{"compound": "rhombohedral MgCdAl3GaO8", "space_group": "R3m, #160", "method": "MACE-MPA-0+D3(BJ) (machine-learned potential)", "volume per atom [A^3/atom]": 10.3}
{"compound": "tetragonal HfSiS", "space_group": "P4/nmm, #129", "method": "PET-OMat-S+D3(BJ) (machine-learned potential)", "volume per atom [A^3/atom]": 16.2, "experimental value": "volume = 16.52 Å³/atom (diffraction)"}
{"compound": "KLi2PS4", "space_group": "I-42m", "method": "PET-OMat-S (machine-learned potential)", "volume per atom [A^3/atom]": 21.9}
{"compound": "Li4MgZnSiGeO8", "space_group": "Pm", "method": "PBEsol", "volume per atom [A^3/atom]": 10.4}
{"compound": "monoclinic Bi4Sb4S6Te3Se3", "space_group": "Pm, #6", "method": "PBE+D3(BJ)", "volume per atom [A^3/atom]": 27.2}
{"compound": "rhombohedral Bi2S3 (bismuth sulphide)", "space_group": "R-3m, #166", "method": "PBE+D3(BJ)", "volume per atom [A^3/atom]": 25.4, "experimental value": "Bi2S3 (Pnma): volume = 25.36 Å³/atom (diffraction)"}
{"compound": "rhombohedral LiBiO3 (lithium bismuthate)", "space_group": "R-3c, #167", "method": "MACE-MPA-0+D3(BJ) (machine-learned potential)", "volume per atom [A^3/atom]": 12.2}
{"compound": "cubic indium monoarsenide", "space_group": "F-43m, #216", "method": "PBEsol", "volume per atom [A^3/atom]": 28.3, "experimental value": "volume = 27.79 Å³/atom (diffraction)"}
{"compound": "rhombohedral Ti2Te2P", "space_group": "R-3m, #166", "method": "rev-vdW-DF2", "volume per atom [A^3/atom]": 21.8}
{"compound": "monoclinic Nb3CoNi7", "space_group": "Cm, #8", "method": "MACE-MPA-0 (machine-learned potential)", "volume per atom [A^3/atom]": 12.7}
{"compound": "orthorhombic PtPdSi", "space_group": "Amm2, #38", "method": "r2SCAN", "volume per atom [A^3/atom]": 14.4}
{"compound": "Ge2BiSbTe5", "space_group": "Cm", "method": "MACE-MPA-0 (machine-learned potential)", "volume per atom [A^3/atom]": 33.2}
{"compound": "orthorhombic Nb2AsP", "space_group": "Imm2, #44", "method": "CHGNet 0.3.0 (machine-learned potential)", "volume per atom [A^3/atom]": 17.0}
{"compound": "ZrTi2N3", "space_group": "Immm", "method": "PBE", "volume per atom [A^3/atom]": 10.5}
{"compound": "trigonal BaSr2Hg3", "space_group": "P-3m1, #164", "method": "PBEsol+D3(BJ)", "volume per atom [A^3/atom]": 29.9}
{"compound": "wurtz-kesterite Ag2ZnSiS4", "method": "PBEsol", "volume per atom [A^3/atom]": 20.2}
{"compound": "orthorhombic Li2Ge2O5 (lithium digermanate)", "space_group": "Ccc2, #37", "method": "SevenNet-0+D3(BJ) (machine-learned potential)", "volume per atom [A^3/atom]": 12.7}
{"compound": "trigonal LaYO3 (lanthanum yttriate)", "space_group": "P-3m1, #164", "method": "PET-OMAD-S (machine-learned potential)", "remark": "doubtful: it relaxed to a cell whose proportions differ from the given one's by over 8%", "volume per atom [A^3/atom]": 15.2}
{"compound": "cubic Pb2AlTaO6", "space_group": "Fm-3m, #225", "method": "PBEsol", "volume per atom [A^3/atom]": 12.0}
{"compound": "rhombohedral NaLiTaNbO6", "space_group": "R3, #146", "method": "PBE", "volume per atom [A^3/atom]": 11.7}
{"compound": "corundum-type diindium trioxide", "method": "PBEsol", "volume per atom [A^3/atom]": 12.8, "experimental value": "volume = 12.61 Å³/atom (diffraction)"}
{"compound": "orthorhombic Ni2AlAs", "space_group": "Pmc21, #26", "method": "MACE-MPA-0 (machine-learned potential)", "volume per atom [A^3/atom]": 13.7}
{"compound": "orthorhombic MgZnO2", "space_group": "Pmmm, #47", "method": "PBEsol", "volume per atom [A^3/atom]": 9.6}
{"compound": "monoclinic AgPdZn2", "space_group": "P2/m, #10", "method": "SevenNet-0 (machine-learned potential)", "volume per atom [A^3/atom]": 15.7}